crystal & space group & case & theory & remark & result & experimental value \\
\hline
skutterudite iridium triantimonide & - & - & DFT-LDA & - & ΔH$_{f}$ -0.34 eV/atom & formation enthalpy -182 kJ/mol (powder, high-temperature direct synthesis calorimetry) \\
orthorhombic palladium diselenide & - & - & DFT (PBE) & the highest polar mode's & TO phonon frequency at Γ 245 1/cm & - \\
CaFe2O4-type strontium indate & - & based on the r2SCAN crystal structure & G₀W₀@r²SCAN & - & calculated min. direct gap 3.91 eV & band gap 3.6 eV (tunnel structure) \\
hübnerite (manganese(II) tungstate) & - & - & r²SCAN+D3 & D3 may have made this false & spin magnetic moment of Mn 4.06 Bohr magnetons & ordered moment 4.5 μB (wolframite, monoclinic P2/c, for Mn, 9 K, neutron diffraction) \\
MnB4 & P21/c & - & DFT-LDA & - & B$_{0}$ 303 GPa & bulk modulus 254 GPa (monoclinic, Peierls-distorted, synchrotron powder X-ray diffraction in diamond anvil cell) \\
Heusler Ru$_{2}$TiSn & - & - & HSEsol & - & a-axis lattice constant 6.179 angstrom & - \\
L12 FePt$_{3}$ & Pm$\bar{3}$m & - & r2SCAN meta-GGA & - & ΔH$_{f}$ -0.30 eV/atom & formation enthalpy -82.78 kJ/mol (high-temperature direct synthesis calorimetry) \\
strontium hafnate & Pnma & - & r2SCAN meta-GGA & - & a-axis lattice constant 5.795 angstrom; b-axis length 8.162 angstrom; c-axis length 5.767 angstrom & a = 4.069 Å (perovskite, on the paper's own axes) \\
Ba$_{3}$InS$_{4}$Cl & I4/mcm & geometry optimized at the r²SCAN+rVV10 level & r²SCAN0 & - & calculated min. direct gap 4.99 eV & - \\
rock salt europium(II) telluride & - & - & r2SCAN meta-GGA & - & shear modulus (isotropic average) 25.3 GPa; Young's modulus of a randomly oriented polycrystal 61.2 GPa; ν (polycrystalline) 0.210; second-order elastic constant C$_{11}$ 93.7 GPa; second-order elastic constant C$_{12}$ 5.9 GPa; second-order elastic constant C$_{13}$ 5.9 GPa & C11 93.6 GPa (single crystal, 77.6 K, ultrasonic velocities), C12 6.7 GPa (single crystal, 77.6 K, ultrasonic velocities) \\
calcium iridate & Cmcm & - & r²SCANh & in its own antiferromagnetic order & net spin moment 0.00 μB/atom & saturation moment per atom 0.008 μB (polycrystal, 5 K, SQUID magnetometry) \\
copper diphosphide & P2$_{1}$/c & - & MS2 & - & calculated min. direct gap 1.16 eV & - \\